Computed values

PBE run on PrMnO2S (space group P4/mmm) finished: density = 5.965 g/cm³, mean distance to the nearest neighbour = 2.213 Å, lattice constant a = 3.975 Å, lattice constant c = 4.578 Å, mean distance from the Mn site to its 4 nearest neighbours = 1.988 Å
PBEsol run on Pb3SnNb2O9 (space group P-3m1) finished: density = 7.854 g/cm³, mean distance to the nearest neighbour = 2.102 Å, lattice constant a = 5.759 Å, lattice constant c = 7.878 Å, mean distance from the Pb site to its first shell of neighbours = 2.794 Å
PBE run on Sb2TaOsO8 (space group I-4) finished: density = 7.827 g/cm³, mean distance to the nearest neighbour = 1.964 Å, lattice constant a = 5.279 Å, lattice constant c = 11.31 Å, mean distance from the Os site to its 4 nearest neighbours = 1.869 Å
r²SCAN run on PbCdSSe (space group Pmm2) finished: density = 5.567 g/cm³, mean distance to the nearest neighbour = 2.670 Å, lattice constant a = 4.343 Å, lattice constant b = 4.559 Å, lattice constant c = 6.487 Å, mean distance from the Cd site to its 4 nearest neighbours = 2.629 Å
PBEsol run on VOS (space group Cmmm) finished: density = 4.279 g/cm³, mean distance to the nearest neighbour = 2.047 Å, lattice constant a = 6.428 Å, lattice constant b = 8.300 Å, lattice constant c = 2.880 Å, mean distance from the S site to its 3 nearest neighbours = 2.316 Å
PBEsol run on LaFeGa2O6 (space group I-42m) finished: density = 6.636 g/cm³, mean distance to the nearest neighbour = 2.012 Å, lattice constant a = 5.347 Å, lattice constant c = 7.532 Å, mean distance from the Ga site to its 6 nearest neighbours = 1.962 Å
PBEsol run on GaB2Al3Sb6 (space group P31m) finished: density = 4.993 g/cm³, mean distance to the nearest neighbour = 2.438 Å, lattice constant a = 7.100 Å, lattice constant c = 6.877 Å, mean distance from the Sb site to its first shell of neighbours = 2.431 Å
PBE run on Te (space group Pm-3m), -3.6% biaxial strain in the (001) plane finished: density = 6.725 g/cm³, mean distance to the nearest neighbour = 3.084 Å, shortest distance from Te to its first shell of neighbours = 3.084 Å, longest distance from Te to its first shell of neighbours = 3.313 Å, strain normal to the (001) plane = 3.557 %; vs measured: unstrained Te (hexagonal (trigonal symmetry), P3121): density = 6.24 g/cm³ (298 K)
r²SCAN run on Ni3Sn2In2 (space group C2/m) finished: density = 8.579 g/cm³, mean distance to the nearest neighbour = 2.595 Å, lattice constant a = 12.23 Å, lattice constant b = 4.088 Å, lattice constant c = 5.232 Å, β of the conventional cell = 107.9 °
PBEsol run on In8Sb7As (space group R3) finished: density = 6.284 g/cm³, mean distance to the nearest neighbour = 2.779 Å, lattice constant a = 11.12 Å, lattice constant c = 13.67 Å, mean distance from the Sb site to its 4 nearest neighbours = 2.852 Å
PBE run on CoIrSi2 (space group P21) finished: density = 10.36 g/cm³, mean distance to the nearest neighbour = 2.374 Å, lattice constant a = 4.600 Å, lattice constant b = 4.633 Å, lattice constant c = 4.625 Å, β of the conventional cell = 90.09 °
PBE run on GaIn2AsSb2 (space group P3m1) finished: density = 5.334 g/cm³, mean distance to the nearest neighbour = 2.697 Å, lattice constant a = 4.490 Å, lattice constant c = 11.02 Å, mean distance from the In site to its 4 nearest neighbours = 2.769 Å
PBEsol run on Ga3PAs2 (space group Pmm2) finished: density = 4.958 g/cm³, mean distance to the nearest neighbour = 2.398 Å, lattice constant a = 3.952 Å, lattice constant b = 11.86 Å, lattice constant c = 5.573 Å
PBEsol run on CaCu2Ge2 (space group I4/mmm) finished: density = 6.122 g/cm³, mean distance to the nearest neighbour = 2.565 Å, lattice constant a = 4.098 Å, lattice constant c = 10.09 Å, mean distance from the Ge site to its 5 nearest neighbours = 2.430 Å; vs measured: a = 4.14, c = 10.23 Å
PBE run on CdZn4O5 (space group R3m) finished: density = 5.698 g/cm³, mean distance to the nearest neighbour = 2.012 Å, lattice constant a = 3.326 Å, lattice constant c = 41.42 Å, mean distance from the Cd site to its 4 nearest neighbours = 2.190 Å
PBE run on Ge3N4 (space group I-43d) finished: density = 5.602 g/cm³, mean distance to the nearest neighbour = 1.864 Å, lattice constant a = 6.874 Å, shortest distance from Ge to another atom = 1.864 Å; vs measured: Ge3N4 (phase not stated): density = 5.25 g/cm³ (300 K)
PBEsol run on zinc-blende GaSb (space group F-43m), +1% uniaxial strain along [001] finished: density = 5.547 g/cm³, mean distance to the nearest neighbour = 2.650 Å, shortest distance from Sb to its first shell of neighbours = 2.650 Å, longest distance from Sb to its first shell of neighbours = 2.650 Å, mean transverse strain = -0.282 %; vs measured: unstrained GaSb (zincblende, F-43m): density = 5.62 g/cm³
PBEsol run on Co2ZrSi6 (space group Immm) finished: density = 4.961 g/cm³, mean distance to the nearest neighbour = 2.368 Å, lattice constant a = 3.754 Å, lattice constant b = 6.718 Å, lattice constant c = 10.02 Å, mean distance from the Zr site to its 8 nearest neighbours = 2.743 Å
r2SCAN+D3(BJ) run on WTaS2Se2 (space group Pm) finished: density = 8.122 g/cm³, mean distance to the nearest neighbour = 2.461 Å, lattice constant a = 5.745 Å, lattice constant b = 3.317 Å, lattice constant c = 12.59 Å, β of the conventional cell = 90.63 °
rev-vdW-DF2 run on MgSnO2 (space group P4mm) finished: density = 4.047 g/cm³, mean distance to the nearest neighbour = 2.056 Å, lattice constant a = 3.868 Å, lattice constant c = 4.799 Å, mean distance from the Mg site to its 4 nearest neighbours = 2.000 Å
PBE+D3(BJ) run on AuGaCl4 (space group C2/m) finished: density = 4.806 g/cm³, mean distance to the nearest neighbour = 2.434 Å, lattice constant a = 11.67 Å, lattice constant b = 3.559 Å, lattice constant c = 6.955 Å, β of the conventional cell = 102.3 °
r²SCAN run on Al3P2As (space group P3m1) finished: density = 2.830 g/cm³, mean distance to the nearest neighbour = 2.385 Å, lattice constant a = 3.920 Å, lattice constant c = 9.603 Å, mean distance from the Al site to its 4 nearest neighbours = 2.401 Å
PBEsol run on WN (space group P63/mmc) finished: density = 16.48 g/cm³, mean distance to the nearest neighbour = 2.177 Å, lattice constant a = 2.827 Å, lattice constant c = 5.760 Å, mean distance from the W site to its 6 nearest neighbours = 2.177 Å; vs measured: WN (phase not stated): density = 15940 kg/m³
PBEsol run on WC-type TaC (space group P-6m2) finished: density = 14.13 g/cm³, mean distance to the nearest neighbour = 2.258 Å, lattice constant a = 3.025 Å, lattice constant c = 2.863 Å, mean distance from the Ta site to its 6 nearest neighbours = 2.258 Å; vs measured: TaC (NaCl type, Fm-3m): density = 14.53 g/cm³ (theoretical density)